Computed values

## Ir4P4TeSe3 (space group R3)
mBEEF results
mean atomic volume: 16.5 Å³ per atom

## V2Nb2CN3 (space group P4mm)
PET-OMAD-S (machine-learned potential) results
ΔE_f: -1.00 eV per atom

## Cs3Na3P2 (space group R-3m)
PBEsol+D3 results
ΔE_f: -0.37 eV per atom

## CsKPdCl4 (space group Pmmm), (001) biaxial strain, ε = -3%
r²SCAN results
remark: without LO-TO splitting
ω_max(Γ): 325 cm-1

## MgBi4O8 (space group P-1), (001) in-plane biaxial strain of +2%, no out-of-plane cell relaxation
HISS results
theoretical minimum direct energy gap: 2.768 eV
E_strain: 8.467 meV/atom
average in-plane stress (tensile positive): 4.299 GPa

## Ba2LaBiO6 (space group C2/m), -3% axial strain in the [010] direction
r²SCAN results
lowest optical phonon frequency at Γ (imaginary shown as negative): 35.34 cm-1

## hexagonal ZnTe (space group P63mc), (0001) biaxial strain, ε = -1.2%
HSE06 results
theoretical E_g: 2.28 eV
measured: ZnTe (P63mc): band gap = 2.3 eV (nanostructure, micro-photoluminescence of single nanowires at room temperature)

## MoRu7 (space group Cmm2)
r²SCAN results
resistivity ρ at 300 K: 15.2 μΩ-cm